Simulation summary

At the optB88-vdW level, Pt5Au [P-62m] (on the lattice of Pt5Cu) shows a computed band gap of 0.0 eV.
According to BLYP+D3(BJ), SnMg2SiN4 [I-42m] has a computed band gap of 1.6 eV.
At the DFT (r2SCAN) level, Zr2PbBaO6 [Amm2] (lattice parameters set to BaPbTi2O6 values) shows a computed band gap of 3.8 eV.
According to revTPSS, MgCu2Sr2O2Se2 [I4/mmm] has a computed band gap of 1.2 eV.
At the r2SCAN+rVV10 level, Sn3HfS6Se2 [P3m1] (-1.5% biaxial strain parallel to (10-10)) shows a computed band gap of 0.6 eV.
At the GW (G₀W₀@r2SCAN) level, Cu3InSe2 [C2/m] shows a computed band gap of 0.4 eV.
According to DFT (LDA), Cu8Ag [C2/m] has a computed band gap of 0.0 eV.
According to r2SCAN0, C4H9PO4S [Pc] (ε_[001] = +2%, uniaxial) has a computed band gap of 6.4 eV.
According to DFT (PBEsol), CeSi2 [I41/amd] has a computed band gap of 0.0 eV. Experiment gives it a band gap of 0 eV (ThSi2 type, a metal, no gap).
According to DFT (r2SCAN), Ni8Mg [I4/mmm] (collinear AFM, moments changing sign from one (001) plane to the next) has a computed band gap of 0.0 eV.
According to DFT (PBEsol), Ag3AsSe3 [R3c] (-1.5% biaxial strain parallel to (0001)) has a computed band gap of 0.4 eV.
According to SOGGA, C10H4P2S2 [P2_1/c] has a computed band gap of 0.0 eV.
According to DFT (LDA), 1T-PtS2 [P-3m1] (+2.25% shear strain between [11-20] and [0001]) has a computed band gap of 0.5 eV. As measured, unstrained PtS2 (P-3m1) has a band gap of 0.95 eV (layer-type structure).
According to hybrid DFT (HSE06), Y2RePt3Si4 [P-4m2] (+1.5% biaxial strain in the (001) plane) has a computed band gap of 0.0 eV.
According to SCAN+rVV10, SnHgCu2Se4 [Amm2] has a computed band gap of 0.0 eV. In experiments on SnHgCu2Se4 (tetragonal, I-42m), the band gap is 0.17 eV.
At the hybrid DFT (HSE06) level, Lu2NBi [P4/nmm] shows a computed band gap of 0.0 eV.
At the DFT (PBEsol) level, Y8Te3 [C2/m] (+2% biaxial strain in the (100) plane) shows a computed band gap of 0.0 eV.
At the hybrid DFT (HSE06) level, Al5Sb3Te3 [Pmm2] (+1.5% biaxial strain in the (001) plane, other dimensions held) shows a computed band gap of 1.4 eV.
According to N12-SX, wolframite-type nickel molybdate [P2/c] (magnetic ordering: UUD) has a computed band gap of 2.5 eV. As measured, NiMoO4 (P2/c) has a band gap of 1.7 eV (polycrystal, 295 K, optical reflectance edge).
At the LDA (VWN) level, β-molybdenum digermanide [I4/mmm] (under uniaxial strain of +1.6% in the [110] direction, other dimensions fixed) shows a computed band gap of 0.0 eV. As measured, unstrained MoGe2 (phase not stated) has a band gap of 0 eV (metallic, no gap).
At the hybrid DFT (HSE06) level, Sn4Ru3 [R-3m] shows a computed band gap of 0.0 eV.
According to B3PW91, In2Al4As5Sb [P3m1] has a computed band gap of 1.4 eV.
According to HISS+SOC, Pb3BeTe3S [R3m] has a computed band gap of 1.0 eV.
At the hybrid DFT (HSE06) level, ZnMnPbF6 [P312] shows a computed band gap of 4.4 eV.
At the HSE12+SOC level, Pb2Rh3Ba [P6/mmm] (lattice parameters set to BaRh3Sn2 values) shows a computed band gap of 0.0 eV.
According to hybrid DFT (HSE06), Zr4N3 [Cmmm] (+2.4% biaxial strain in the (001) plane) has a computed band gap of 0.0 eV.
At the DFT (PBEsol) level, Sn4Cd3S3Se4 [R3m] shows a computed band gap of 0.0 eV.
According to LAK, SnMo3 [Pm-3n] (lattice parameters set to Cr3Sn values) has a computed band gap of 0.0 eV.
At the DFT (PBEsol) level, Ta2AlC MAX phase [P63/mmc] shows a computed band gap of 0.0 eV. As measured, it has a band gap of 0 eV (211 MAX phase, a metal, no gap).
According to hybrid DFT (HSE06), ZrTa2TiO8 [P2/m] (at 7.5 GPa) has a computed band gap of 0.0 eV.
At the sX-LDA level, C4H4I2ZnN2 [Imma] (external pressure of 1.5 GPa) shows a computed band gap of 2.2 eV.
According to HISS, β-manganese dioxide ((001)-plane biaxial strain: +1.5%, cell clamped out of plane) has a computed band gap of 2.3 eV. Measurements on unstrained MnO2 (β, P42/mnm) find a band gap of 0.26 eV.